NaTlI2 (P4/mmm) by HSE06@PBE => calculated Eg^dir 3.169 eV
CoPtNi2Si4 (Pm), biaxial ε∥ = +1.2%, (001) plane by SevenNet-0 (machine-learned potential) => mean atomic volume 12.9 Å^3/atom
Ga3AlP3As (R3m), -4.5% biaxial strain in the (11-20) plane by GGA-PBEsol => strain perpendicular to the (11-20) plane 3.162 %
Ir2PtPdSi4 (Pm), biaxial ε∥ = -3.6%, (001) plane by r²SCAN => density of states N(E) averaged over approximately EF ± 0.2 eV 0.133 states/eV per atom
WNbS4 (P-6m2), biaxial ε∥ = -0.5%, (0001) plane by GGA-PBE => density of states N(E) averaged over approximately EF ± 0.2 eV 0.409 states/eV per atom
TaNbAsP (Imm2), biaxially strained by -3.6% in the (010) plane, cell otherwise fixed by GGA-PBEsol => density of states N(E) averaged over approximately EF ± 0.2 eV 0.138 states/eV per atom, strain-induced change in total energy 62.15 meV atom⁻¹, average of the two in-plane principal stresses (tension taken as positive) -18.15 GPa
rock-salt LaP (Fm-3m) by GGA-PBEsol => ρ 5.280 g/cm^3, average nearest-neighbour interatomic distance 2.989 Å, cell parameter a 5.979 Å, average distance from the P site to its 6 nearest neighbors 2.989 Å [measured: density = 5.22 g/cm³, a = 6.025 Å (X-ray diffraction)]
Y2MgSe4 (P3m1), at 1.5 GPa by PET-OMat-S (machine-learned potential) => mean atomic volume 32.3 Å^3/atom
CaH2O2, 2D sheet, under an in-plane biaxial strain of +3% by GGA-PBEsol => calculated Eg^dir 4.290 eV
Co3Cu4Al5 (Cmm2), keeping the Ir3Cu4Al5 lattice by GGA-PBEsol => average nearest-neighbour interatomic distance 2.372 Å, d_avg (Co site to first-shell neighbours) 2.799 Å
Hf2ZrNbO8 (Pmm2), +2% biaxial strain in the (001) plane by PET-OMAD-S (machine-learned potential) => strain-induced change in total energy 15.52 meV atom⁻¹, average of the two in-plane principal stresses (tension taken as positive) 11.11 GPa
InAlNSb (P3m1), -1% strain applied along the [0001] axis by PET-OMat-S (machine-learned potential) => mean atomic volume 22.1 Å^3/atom
Hf2ZrSiS8 (Cm) by GGA-PBE => d_avg (S site to first-shell neighbours) 2.457 Å
ordered Ge2.5Si0.5N4 (F-43m) by PET-OMAD-S (machine-learned potential) => mean atomic volume 9.7 Å^3/atom
manganous oxide (MnO) (R-3m) by GGA-PBE => maximum spin magnetic moment on a single atom 4.057 μB [measured: ordered moment = 4.7 μB (NaCl type, rhombohedrally distorted, for Mn)]
ZrWVC3 (P3m1) by revPBE (remark: doubtful: it includes the strain energy of another functional's geometry) => E_form -0.39 eV atom⁻¹
Y2TaNbO8 (C2), biaxial ε∥ = +1.2%, (010) plane by GGA-PBE (remark: doubtful) => electron band mass 3.40 m0
Ba2AgSb (Fm-3m), biaxially strained by +1% in the (110) plane, cell otherwise fixed by PBE+D3(BJ) (remark: without LO-TO splitting) => highest phonon wavenumber at q = 0 (without LO–TO splitting) 94 cm⁻¹
Ag4PdNiSn2 (P-4m2) by GGA-PBEsol => ρ 10.32 g/cm^3, average nearest-neighbour interatomic distance 2.762 Å, cell parameter a 4.179 Å, lattice parameter c 7.681 Å, average distance from the Pd site to its 12 nearest neighbors 2.810 Å
Au3Bi2 (P-3m1) by GGA-PBEsol (remark: without LO-TO splitting) => highest phonon wavenumber at q = 0 (without LO–TO splitting) 141 cm⁻¹
CuAu-ordered Ga0.5Al0.5N by PBE+D3(BJ) => stiffness matrix element C13 145.0 GPa, stiffness matrix element C33 268.3 GPa, stiffness matrix element C44 160.9 GPa, Poisson's ratio from the Hill-averaged bulk and shear moduli 0.253, empirically estimated Vickers hardness 16.82 GPa, longitudinal sound speed in the polycrystalline material 8.468 km/s
WC-type niobium(III) nitride, shear strain of +3.6% between the [1-100] and [11-20] directions by WC => calculated band-gap energy 0.00 eV [measured: unstrained NbN (δ, cubic, Fm-3m): band gap = 0 eV (a metal, no gap)]
PtNi3Cu2Al4 (P3m1) by GGA-PBEsol => mean atomic volume 13.6 Å^3/atom
Zn2Hg2Se3Te (Pm), -2.4% strain applied along the [100] axis by Stillinger-Weber (force field) => strain-induced change in total energy 3.339 meV atom⁻¹, uniaxial stress σ (positive in tension) -1.621 GPa
tetragonal BaC2 (I4/mmm) by r²SCAN => mean atomic volume 23.1 Å^3/atom
GaAlO3 (R32), keeping the InAlO3 lattice by GGA-PBE => shear modulus (VRH average) 52.36 GPa, Hill Young's modulus EH 134.6 GPa, stiffness matrix element C11 201.6 GPa, stiffness matrix element C12 92.63 GPa, stiffness matrix element C13 24.76 GPa
face-centered cubic quicksilver by r²SCAN => calculated band-gap energy 0.20 eV [measured: Hg (solid): band gap = 0 eV (a metal, no gap)]
Ge4SSeTe2 (Pm) by PET-MAD-S 1.6 (machine-learned potential) => shear modulus (VRH average) 17.74 GPa, Hill Young's modulus EH 43.53 GPa, Poisson's ratio from the Hill-averaged bulk and shear moduli 0.227, longitudinal sound speed in the polycrystalline material 3.086 km/s, polycrystalline transverse sound velocity 1.834 km/s, Debye temperature from elastic wave velocities 204.5 K
Zr5Si3 (I4/mcm) by PET-OMat-S (machine-learned potential) => E_form -0.81 eV atom⁻¹ [measured: Zr5Si3 (P63/mcm): formation enthalpy = -613 kJ/mol]
PdTa2S5, 2D sheet, keeping the PdTa2Se5 lattice by r²SCAN => CBM depth below vacuum 5.33 eV
MnWSb2 (P-3m1), at 3 GPa by MACE-MPA-0 (machine-learned potential) => mean atomic volume 19.6 Å^3/atom
InGaScAlO6 (Cm), biaxial ε∥ = +1.2%, (001) plane by MACE-MPA-0 (machine-learned potential) => strain-induced change in total energy 3.069 meV atom⁻¹, average of the two in-plane principal stresses (tension taken as positive) 3.309 GPa